Simulation summary

We ran HSE06 on Cd₅SnSeTe₅ (Cm) and found that its calculated band gap is 0.00 eV. When SnPb₂CdS₄ (C2/m) is calculated with HSE06, the calculated band gap is 0.86 eV. We ran HSE06 on PdRuAs (F4̄3m) and found that its calculated band gap is 0.00 eV. We ran HSE06 on ZnCN2 (R-3m) and found that its calculated band gap is 3.36 eV. In experiments on ZnCN2 (I-42d), the band gap is 4.32 eV (indirect gap).